Calculations on zircon-type yttrium orthovanadate (with r2SCAN cell and atomic positions) with DD-RSH-CAM with spin-orbit coupling yield a theoretical minimum direct band gap of 6.11 eV. Experiment gives it a band gap of 3.8 eV (zircon, single crystal, optical absorption and reflectance).
Calculations on SrMgSnSe$_4$ (strontium magnesium tin selenide) (No. 43) (based on the r²SCAN-rVV10 crystal structure) with PBE0 yield a theoretical minimum direct band gap of 3.51 eV.
With r2SCAN+U, we obtain for CaCuP2O7 (P21/c) a theoretical minimum direct band gap of 2.58 eV.
Calculations on lanthanum oxytelluride (No. 139) with r2SCAN+rVV10, corrected for spin-orbit coupling yield a theoretical minimum direct band gap of 2.31 eV.
Calculations on alpha-MgH2 (P42/mnm) (on the r2SCAN structure) with QSGW yield a theoretical minimum direct band gap of 8.34 eV.
Calculations on calcium zinc oxysulfide (No. 186) with PBE+D3 yield a theoretical minimum direct band gap of 2.85 eV. When CaZnOS (P63mc) is measured, the band gap is 3.7 eV (experimental value quoted from Sambrook et al. 2007).
With B3LYP, we obtain for Pb$_4$Ga$_4$GeS$_{12}$ (No. 114) a theoretical minimum direct band gap of 3.84 eV. When it is measured, the band gap is 2.35 eV (tetragonal, approximate).
With HSE, we obtain for CsGeB$_3$O$_7$ (No. 33) (with r2SCAN cell and atomic positions) a theoretical minimum direct band gap of 6.72 eV. In experiments on it, the band gap is 5.76 eV.